At the PBE level, a (110)-cut slab of CoCr (about 9 Å thick ({100} on the underlying cubic axes), with Nb for the outermost Cr) shows a net moment of 0.00 μB per atom.
According to r2SCAN, a neutral tungsten antisite on the molybdenum site (W$_{Mo}$) in MoW [Imma, orthorhombic] (36-atom cell) has a mean outward shift of the defect site's first shell of neighbours of 0.002 Å and a largest shift of a host atom of 0.002 Å.
According to SevenNet-0 (machine-learned potential), Zr$_3$Hf [P$\bar{6}$m2, hexagonal] has an energy of formation of 0.00 eV per atom.
At the r2SCAN+D3(BJ) level, a neutral aluminum vacancy defect (Vac$_{Al}$) in Al$_2$Ru$_4$NbTi [R$\bar{3}$m, rhombohedral] (32-atom cell) (remark: doubtful) shows a density of states within about 0.4 eV of the Fermi level of 0.623 states/eV per atom.
At the PBEsol level, a Si$_3$As$_3$N(0001) slab [P6$_3$/m, hexagonal] (9.6 Å film) shows a surface energy of 0.11 J/m².
According to LDA, MnFeCl4 [C2/m] has a density of states within about 0.2 eV of the Fermi level of 0.767 states/eV per atom, a spin polarisation near the Fermi level of -97.90 % and a largest spin moment on one atom of 4.485 μB.
At the PBE level, a Cu2Sb-type AlMnGe(100) slab [P4/nmm, tetragonal] (7.8 Å film) shows a work function of 4.61 eV.
According to PBEsol, LuYO$_3$ [C2/m, monoclinic] has a longitudinal speed of sound in a polycrystal of 5.272 km/s, a transverse speed of sound in a polycrystal of 2.499 km/s and an elastic Debye temperature of 357.1 K.
At the r2SCAN level, an AlLaH$_6$(11$\bar{2}$0) slab [R$\bar{3}$m, rhombohedral] (9.7 Å film) shows a calculated band gap of 2.57 eV.
At the PBE level, a free-standing 2D crystal of ScSbSe$_2$Te [R3m, rhombohedral] (1 layer) shows a calculated band gap of 0.67 eV.
According to r2SCAN+D3(BJ), 1T-TiSe$_2$ has a volume of 21.8 Å³ per atom. In the lab, it shows a volume of 21.80 Å³/atom (diffraction).
At the revPBE+D3(BJ) level, a GaInN$_2$(11$\bar{2}$0) slab [P3m1, trigonal] (5.0 Å film) shows an ionization potential of 5.12 eV.
At the rev-vdW-DF2 level, Ga substituting for Si in BaAlSi [P-6m2] (12.5% Ga) shows a density of states within about 0.4 eV of the Fermi level of 0.532 states/eV per atom.
At the PBEsol level, SiGe$_3$O$_8$ [P2, monoclinic] (remark: doubtful) shows a hole mass (harmonic mean over directions) of 0.959 m_e.
According to LDA, a free-standing 2D crystal of HfTeS$_2$ [P2$_1$/m, monoclinic] (1 layer) (remark: doubtful) has a density of states within about 0.2 eV of the Fermi level of 0.139 states/eV per atom.
According to PBEsol, a neutral nickel vacancy defect (Vac$_{Ni}$) (site 1 of 2) in Ni$_3$Pd$_2$PtSi$_3$ [Amm2, orthorhombic] (36-atom cell) has a density of states within about 0.4 eV of the Fermi level of 0.255 states/eV per atom.